First-principles data

La2Cu2GeSn [No. 187] | GGA-PBEsol | calculated band gap 0.00 eV
CaNbSbO6 [No. 8] | HSE | calculated band gap 4.65 eV
NbV2Al [No. 139] | HSE | calculated band gap 0.00 eV
Na2MnSnI6 [No. 146] | mTASK | calculated band gap 2.70 eV
SiGeN2O [No. 1], (001) biaxial strain, ε = -0.75% | HSE | calculated band gap 5.24 eV
InAsS3Se [No. 1] | DD-RSH-CAM | calculated band gap 3.16 eV
MgTe [R3m] | HSE | calculated band gap 3.27 eV [observed: MgTe (phase not stated): band gap = 3.6 eV]
KMg4As3 [No. 166], same cell size and shape as KMg4Sb3 | DD-r2SCANH | calculated band gap 1.28 eV
MgGeN2 [No. 122], under 3 GPa pressure | RS-DDH | calculated band gap 4.40 eV [observed: MgGeN2 (Pna21): band gap = 4.28 eV (film, optical transmittance)]
CsCaAs [No. 129] | DD-r2SCANH | calculated band gap 2.68 eV
Pb4S2SeTe [No. 99], uniaxially strained by +1.5% along [100] | r2SCAN+SOC (remark: doubtful: the gap is so narrow that the bands may be crossed or inverted) | calculated band gap 0.08 eV
HgIn4Sb4Se [No. 160], same cell size and shape as HgIn4As4Se | HSE | calculated band gap 0.39 eV
Ca2HgNBi [No. 123] | HSE | calculated band gap 0.00 eV
AlPbO3 [No. 162], uniaxially strained by -0.5% along [11-20] | r²SCAN | calculated band gap 0.56 eV
BeCd2STe2 [No. 8] | B3LYP | calculated band gap 2.22 eV
InAlP2 [R3m], +2% biaxial strain in the (11-20) plane | GGA-PBEsol | calculated band gap 1.03 eV [observed: Al0.5In0.5P (alloy, F-43m): smallest direct gap = 2.61 eV (film, 6e+17 carriers per cm³, p-type cladding layer in laser structure, photoreflectance)]
BaIn2Ga2 [I4/mmm], at 4 GPa | HSE | calculated band gap 0.00 eV
AlTeSe [No. 1], same cell size and shape as ScTeSe | DFT-LDA | calculated band gap 0.00 eV
Ti2MoNi [No. 123] | OFR2 | calculated band gap 0.00 eV
In3AlN2Sb2 [Cm] | HSEsol+SOC | calculated band gap 0.00 eV
NbSSe [No. 156] | DFT-LDA | calculated band gap 0.00 eV
Cs3RbPd2Te3Se [P1] | r²SCAN | calculated band gap 1.04 eV
WAu5 [No. 65], same cell size and shape as WIr5 | HSE | calculated band gap 0.00 eV
Cd2Zn2Se3Te [No. 6], +2.25% [001]/[010] shear strain | M08-HX | calculated band gap 4.15 eV